compound, symmetry, case, theory, remark, result, lab value
Na₂RuO₃, #12, -, MACE-MPA-0 (machine-learned potential), -, volume 11.7 Å³/atom, Na2RuO3 (C2/c): volume = 11.30 Å³/atom (diffraction)
TiNbSi₄, #38, "(010) surface, 3.6 Å thick layer", GGA-PBEsol, -, work function 4.51 eV, -
Li₂F, #164, "(112̄0) surface, 7.2 Å thick layer", GGA-PBEsol, -, work function 2.01 eV, -
Be₅Zr, #191, -, r2SCAN meta-GGA, -, elastic constant C33 279.8 GPa; elastic constant C44 170.2 GPa; Poisson's ratio (Hill average) 0.144; longitudinal speed of sound in a polycrystal 8.942 km/s; transverse speed of sound in a polycrystal 5.766 km/s; elastic Debye temperature 863.4 K, -
CdSnPAs, #160, "(112̄0) surface, 4.2 Å thick layer", GGA-PBEsol, -, mean distance to the nearest neighbour 2.506 Å; distance between the film's outermost nuclei 3.137 Å; shortest distance between two atoms 2.444 Å, -
AlIn₃, #139, -, GGA-PBEsol, -, density 6.561 g/cm³; mean distance from In to its 12 nearest neighbours 3.226 Å; mean distance from Al to its 12 nearest neighbours 3.226 Å, -
GeSi₅, #44, "(010) surface, 17.4-Å-thick slab passivated with hydrogen", DFT-LDA, -, ionization energy 4.65 eV, -
FeNiSi₂, #31, -, GGA-PBEsol, -, shear modulus (Hill average) 122.0 GPa; Young's modulus (Hill average) 305.7 GPa; Poisson's ratio (Hill average) 0.253; longitudinal speed of sound in a polycrystal 7.731 km/s; transverse speed of sound in a polycrystal 4.448 km/s; elastic Debye temperature 651.7 K, -
BaSrAu₄O₈, #82, -, DFT-LDA, doubtful: it includes the strain energy of another functional's geometry, energy of formation -1.35 eV/atom, -
W₂MoS₅Se, -, "substitutional Bi impurity at the S site (site 4 of 5) in a sheet, on 1 of 15 sublattice sites", GGA-PBE, -, net spin moment of the cell 1 μB; largest spin moment on one atom 0.174 μB, -
In3P2Sb, I-4m2, "(100) surface, 8.6 Å film", GGA-PBE, doubtful: it includes the strain energy of another functional's geometry, surface energy 0.44 J/m2, -
Ag, -, "(0001) film, about 7 Å thick", GGA-PBEsol, -, density of states within about 0.2 eV of the Fermi level 0.299 states/eV per atom, -